Computed values

When Mn as a dilute alloying solute in 3R-NbSe$_2$ is calculated with r2SCAN+rVV10 (remark: it replaces Nb), the heat of solution at saturation is 0.68 eV, the change of volume is -3.6 Å³ per solute atom and the solute moment is -3.0 μB. We ran r2SCAN+rVV10 on the (110) surface of Cs2SiAs2 (Ibam) (ending in Cs over As, from the bulk band edges) (remark: The ionisation energy lies outside the usual range, so it may be wrong) and found that its ionization energy is 1.58 eV. When the (010) surface plane of NiC$_6$N$_2$H$_4$Br$_2$ (Pmc2$_1$) (outermost layer H (out of HBr), subsurface C (out of 3 C), H, H, 2 C (out of 3 C), Br (out of HBr) and CN) is calculated with r2SCAN+rVV10, the outer atoms move out from slab middle (H) is -0.02 Å. When PuSnBr6 (C2/m, No. 12) is calculated with r2SCAN+rVV10, the nearest neighbours (Pu–Br) is 2.76 Å and the nearest neighbours (Sn–Br) is 2.90 Å. We ran r2SCAN on Sr$_3$Ge$_2$N$_2$ (P2$_1$/m) and found that its volume is 22.3 Å³/atom. As measured, Sr3Ge2N2 (P21/m) has a volume of 22.34 Å³/atom (diffraction). When the (010) surface plane of johachidolite (AlCaB$_3$O$_7$) (outermost layer CaO, subsurface BO, from the bulk band edges) is calculated with r2SCAN, the electron affinity is -0.14 eV. We ran r2SCAN+rVV10 on AgC$_5$O$_3$NH$_4$S (C2) and found that its volume is 10.4 Å³/atom. Experiment gives it a volume of 10.91 Å³/atom (173 K, diffraction). We ran r2SCAN on the (11$\bar{2}$0) surface plane of Ru$_2$BaO$_6$ (P$\bar{3}$1m) (outermost layer 2 O, subsurface O) and found that its filled surface states above valence top is 0.40 eV, its empty surface states below conduction bottom is 0.15 eV and its tensile surface stress averaged over directions is 0.4 N/m. We ran r2SCAN on Al as a dilute alloying solute in In$_7$Sr$_{11}$ (Fm$\bar{3}$m) (remark: it replaces In) and found that its heat of solution at saturation is 0.03 eV and its change of volume is -7.9 Å³ per solute atom. We ran r2SCAN with HSE06 band edges on Al on Mg's site in MgZnO2 (R-3m) (in the growth that favours it most) and found that its formation energy with Fermi level in mid gap is -0.27 eV. We ran r2SCAN with HSE06 band edges on the point defect $\mathrm{Mg_{Ga}}$ in chalcopyrite GaCuS$_2$ (optimal growth conditions for forming the defect) and found that its formation energy with Fermi level at valence band top (charge 0) is 0.97 eV and its formation energy with Fermi level at valence band top (charge -1) is 1.06 eV. When the (001) surface of LaPdSb2 (P4/nmm) (ending in half a plane of Sb over La) is calculated with r2SCAN+rVV10, the surface energy is 1.03 J/m2. When the (110) surface plane of Pt$_8$Ti (I4/mmm) (outermost layer 3 Pt, subsurface TiPt$_2$) is calculated with r2SCAN, the surface energy is 1.90 J/m2. We ran r2SCAN+rVV10 with HSE06 band edges on the point defect $\mathrm{O_{P}}$ in Sn$_2$Cd$_2$SbP$_3$ (C2) (2b site (0, 0.77, 0.5), under growth conditions most favorable to the defect) (remark: further charges may be stable) and found that its formation energy with Fermi level at valence band top (charge +1) is 1.31 eV, its formation energy with Fermi level at valence band top (charge 0) is 1.83 eV and its formation energy with Fermi level at valence band top (charge -1) is 2.22 eV. We ran HSE06 on P on S's site next to Ti on Mo's site in 2H-MoS2 (P63/mmc) and found that its net spin moment (charge -1) is 0 μB and its net spin moment (charge -2) is 1 μB. We ran r2SCAN on the (10-10) surface of GdAgGe (P-62m) (ending in half a plane of GdAgGe over Ag) and found that its surface energy is 1.37 J/m2. We ran RPA+ on r2SCAN's orbitals on interstitial Zr diffusion in ordered zincblende GaInAs$_2$ (charge state +2) and found that its migration barrier (within the (0 0 1) plane) is 1.06 eV. When the (100) surface plane of CdPo (F$\bar{4}$3m) (outermost layer half a layer of Cd, subsurface Po) is calculated with r2SCAN+rVV10, the outer atoms move out from slab middle (Cd) is -1.67 Å. We ran r2SCAN+rVV10 with HSE06 band edges on Sb on Ge's site in Cu2MgGeTe4 (I-42m) (in the growth that favours it most) and found that its formation energy with Fermi level in mid gap is 0.96 eV. We ran r2SCAN on the (001) surface plane of Zn$_2$MnBa$_2$As$_2$O$_2$ (I4/mmm) (outermost layer half a layer of Ba, subsurface MnO$_2$) and found that its work function is 2.00 eV. We ran r2SCAN with HSE06 band edges on S on O's site in Nb2O5 (P1) (site 1a at 0.62 0.4 0.85) (remark: further charges may be stable) and found that its transition level above valence band (+4/+2) is 1.72 eV and its transition level below conduction band (+4/+2) is 1.33 eV. We ran r2SCAN on the (100) surface of RuSeS (P213) (ending in SeS over Ru) and found that its filled surface states above valence top is 0.21 eV and its tensile surface stress averaged over directions is 0.2 N/m. We ran r2SCAN with HSE06 band edges on the point defect $\mathrm{H_{i}}$ in maricite-type VMgAgO$_4$ and found that its emission width at 300 K (hole capture at charge 0) is 0.58 eV. We ran r2SCAN on Al as a dilute alloying solute in ε-SnAg$_3$ (Pmmn) (remark: it replaces Sn; with a chemical potential of 0.0 eV for the replaced atom) and found that its heat of solution from its element is -0.07 eV.